Formula  Symmetry  System  Theory  Calculated VBM–CBM gap [eV]  experiment
Cu2ZnGeS4  Fmm2  -  r²SCAN  0.8  Cu2ZnGeS4 (wurtz-stannite, Pmn21): band gap = 2.25 eV (direct)
HgSbAs  P3m1  (11-20) surface, 15.8 Å film  PBEsol  0.0  -
Ba₂IrO₄  I4/mmm  (1 0 0) surface plane, 10.0 Å film  HSE06  0.0  Ba2IrO4 (I4/mmm): band gap = 0.11 eV (film, 295 K, optical absorption edge)
MnRuSe2  P-4m2  sheet, 3 layers  rVV10  0.0  -
Ru2Ni3Al5  Cmmm  (100) surface, 4.1 Å film  HSE06  0.0  -
Ga4As3N  Pm-3m  -  HSE06  0.0  -
KTiPSe₅  C2/m  (0 0 1) surface plane, 13.1 Å film  PBEsol  0.9  -
TaSiC₂  P1  -  HSE06  0.0  -
ZnIn₂Se₂S₂  Cmm2  -  B1WC  1.9  -
Pt4PdCu4  I4/mmm  (110) surface, 11.3 Å film  r²SCAN  0.0  -
Ir₃Zn  Imm2  (1 0 0) surface plane, 5.4 Å film  PBEsol  0.0  -
Ca₂Ir₂GaSi  P4mm  -  r²SCAN+SOC  0.0  -
YbAu₃  Pmmn  (0 0 1) surface plane, 5.2 Å film  HSE06  0.0  -
Mo₃WOs₂Te₈  P1  -  HSE06  0.8  -
Mg₂SeTe  R3m  (11-20) surface plane, 19.7 Å film  HSE06  2.9  -
Fe₅Ni₇  C2/m  (1 0 0) surface plane, 10.5 Å film  HSE06  0.0  -
Co₅NiB₂  C2  -  PBEsol  0.0  -
PbSnSTe  Cm  (0 1 0) surface plane, 8.6 Å film  HSE06  1.3  -
LaYAgAl  P4mm  (1 1 0) surface plane, 7.6 Å film  HSE06  0.0  -
SrMnRhGe₂  -  slab model of the (100) surface, about 8 Å thick, with Cu for the outermost Mn  r²SCAN  0.0  -
BaYPt₂P₂  P-3m1  (11-20) surface plane, 8.2 Å film  HSE06  0.0  -
In₅As₂Sb₃  Cm  (0 1 0) surface plane, 4.5 Å film  EV93  1.4  bulk InAs0.4Sb0.6 (alloy, F-43m): optical gap = 0.1 eV (298 K, approximate composition of gap minimum; may be raised by Moss-Burstein shift, optical absorption)
PbZnTe₂  R3m  -  sX-LDA  1.0  -
SiGeO₄  Cmmm  (0 1 0) surface plane, 6.1 Å film  r²SCAN+rVV10  3.1  -
Nb₄InC₂P  P-6m2  (11-20) surface plane, 8.0 Å film  HSE06  0.0  -
LaVNiP₂  I-4m2  -  HSE06  0.0  -
lithium gallium selenide  P-4m2  -  optB88-vdW  1.2  LiGaSe2 (Pna21): band gap = 3.3 eV (powder, diffuse reflectance)
IrNi₃Se₈  P-3m1  2D slab, 1 layer  r²SCAN+D3(BJ)  0.0  -
KGeVCl₆  P312  (11-20) surface plane, 6.5 Å film  HSE06  3.2  -
Al₃InGa₆P₁₀  P1  -  optB88-vdW  1.7  -
Sc2S2Te  Immm  (010) surface, 5.1 Å film  HISS  3.1  -
Sr₄Pt₂Au  R-3m  (10-11) surface plane, 8.8 Å film  SCAN+rVV10  0.0  -